{"compound": "Co2MnGe", "space_group": "P4/mmm, #123", "method": "r²SCAN", "perceptual lightness L*": 75, "CIELAB a* (+ red, − green)": 0.00, "CIE b*": -5, "C* (CIELAB color)": 5}
{"compound": "LaPdPtGa2", "space_group": "P4/nmm, #129", "method": "r²SCAN", "spectral width of the hyperbolic regime [eV]": 0.00, "avg. Im ε_inter for λ from 800 to 2500 nm": 42}
{"compound": "BaIn2O4", "space_group": "P2_1/c, #14", "method": "HSE", "calculated lowest direct bandgap [eV]": 2.71, "calculated Eg^SOC [eV]": 2.71, "observed": "band gap 2.8 eV (monoclinic, powder, diffuse reflectance)"}
{"compound": "GdYCu2O4", "space_group": "P-3m1, #164", "method": "r²SCAN", "Curie–Weiss temperature [K]": -27}
{"compound": "Cs3PaTe4", "space_group": "Cmmm, #65", "method": "r2SCAN+rVV10", "shear elastic modulus [GPa]": 9.8, "modulus of elasticity [GPa]": 25.1, "Poisson coefficient": 0.29, "theoretical density [g/cc]": 5.09, "inverse volume compressibility [GPa]": 19.2, "universal anisotropy index A^U": 1.0}
{"compound": "Y2NiPdC", "space_group": "P4/mmm, #123", "method": "r²SCAN", "second-order elastic constant C11 [GPa]": 213, "second-order elastic constant C12 [GPa]": 56.7, "second-order elastic constant C13 [GPa]": 59.6, "second-order elastic constant C33 [GPa]": 305, "second-order elastic constant C44 [GPa]": 33.6, "second-order elastic constant C66 [GPa]": 51.8}
{"compound": "TiCuSi2", "space_group": "P4/nmm, #129", "method": "r²SCAN", "avg. Im ε_inter for λ from 800 to 2500 nm": 25}
{"compound": "SrTcO3", "space_group": "Imma, #74", "method": "r2SCAN shifted to the HSE06 gap", "static refractive index n(0)": 2.50, "electronic contribution to the dielectric constant": 6.27, "real part of the complex refractive index at 589 nm": 2.73, "long-wavelength refractive-index anisotropy": 0.017, "Δn at 589 nm": 0.018, "direct-transition absorption onset at α = 1 × 10⁴ cm⁻¹ [eV]": 2.95}
{"compound": "Li4Pb3O8", "space_group": "R-3m, #166", "method": "r²SCAN", "ab-plane effective electron mass [m_e]": 0.34, "conduction-band effective mass along c [m_e]": 0.49}
{"compound": "La3RuC4", "space_group": "C2/m, #12", "method": "r²SCAN", "ΔHf [eV atom⁻¹]": -0.34}
{"compound": "BaSc3(BO3)4", "space_group": "R32, #155", "method": "r²SCAN", "average Bader charge of Ba [e]": 1.64, "average Bader charge of Sc [e]": 2.18, "average Bader charge of B [e]": 2.42, "average Bader charge of O [e]": -1.49}
{"compound": "YUPo4", "space_group": "Imm2, #44", "method": "r2SCAN+rVV10", "net magnetization [μB/atom]": 0.00}
{"compound": "Mg9In4", "space_group": "I4/m, #87", "method": "r²SCAN", "absorption cross section per unit volume of a small sphere in water from 400 to 700 nm [μm²/μm³]": 5.9, "absorption cross section per unit volume of a small sphere in water from 700 to 1350 nm [μm²/μm³]": 1.5}
{"compound": "Ba5Ga2Sb", "space_group": "I4/mcm", "method": "r²SCAN", "ΔHf [eV atom⁻¹]": -0.67}
{"compound": "Hf2NiPdCu2In2", "space_group": "P-4m2, #115", "method": "r²SCAN", "intensity reflection coefficient at 450 nm [%]": 37, "intensity reflection coefficient at 550 nm [%]": 41, "intensity reflection coefficient at 633 nm [%]": 50, "intensity reflection coefficient at 650 nm [%]": 53}
{"compound": "SrZn2MnF8", "space_group": "I-4, #82", "method": "r2SCAN+U shifted to the HSE06 gap", "direct-transition absorption onset at α = 1 × 10⁴ cm⁻¹ [eV]": 6.63, "calculated blueshift of the absorption onset from the bandgap [eV]": 1.33, "direct-transition absorption onset at α = 10 × 10⁴ cm⁻¹ [eV]": 7.58, "direct absorption coefficient at 589 nm [per μm]": 0.00, "theoretical maximum power conversion efficiency of a 0.5 μm thick solar cell from direct absorption [%]": 0.0}
{"compound": "NaLiHgBr4", "space_group": "Imma", "method": "r2SCAN + spin-orbit coupling", "spin splitting of the valence band [meV]": 0.00, "valence-band spin-splitting coefficient α [eV Å]": 0.00, "CB spin splitting [meV]": 0.00, "CB spin-splitting coefficient α [eV Å]": 0.00}
{"compound": "Zr2Pd2CuAuIn2", "space_group": "P-4m2, #115", "method": "r²SCAN", "Drude plasma frequency [eV]": 4.25, "square root of the mean-square Fermi velocity [×10⁵ m/s]": 5.71, "λ × ρ0 [×10⁻¹⁶ Ω m²]": 16.3, "lowest free-carrier plasma energy [eV]": 4.09, "Drude plasma energy (maximum over directions) [eV]": 4.33, "best-axis ρλ [×10⁻¹⁶ Ω m²]": 15.6}
{"compound": "YbSbO4", "space_group": "P-1, #2", "method": "r²SCAN", "first-neighbor distance r(Sb–O) [Å]": 1.94, "first-neighbor distance r(Yb–O) [Å]": 2.16}
{"compound": "C10H8BrNO3", "space_group": "P2_1, #4", "method": "r2SCAN+rVV10", "electron DOS effective mass [m_e]": 5.8, "conduction band effective density of states Nc at 300 K [cm⁻³]": 3.5e+20, "spacing of the two lowest CBs [eV]": 0.17, "hole effective mass [m_e]": 3.6, "hole DOS effective mass [m_e]": 3.3, "VB effective density of states at 300 K [cm⁻³]": 1.5e+20}
{"compound": "Y6Sn5", "space_group": "Ibam", "method": "r²SCAN", "orbital-resolved DOS at EF for Y 4d (eV⁻¹ per Y atom)": 0.69, "orbital-resolved DOS at EF for Sn 5s (eV⁻¹ per Sn atom)": 0.017, "orbital-resolved DOS at EF for Sn 5p (eV⁻¹ per Sn atom)": 0.37}
{"compound": "Sr2ScInSe5", "space_group": "Cmc2_1, #36", "method": "r2SCAN+rVV10", "average volume per atom [Å³ per atom]": 26.4}
{"compound": "Mg14ZrNi", "space_group": "P-6m2, #187", "method": "r²SCAN", "ρλ figure of merit along the worst transport axis [×10⁻¹⁶ Ω m²]": 44.9}
{"compound": "strontium zirconium oxide", "space_group": "P4mm, #99", "method": "r²SCAN", "size of the Zr NMR quadrupolar coupling CQ [MHz]": 2.62, "maximum zirconium nuclear quadrupole resonance (NQR) frequency [MHz]": 0.786}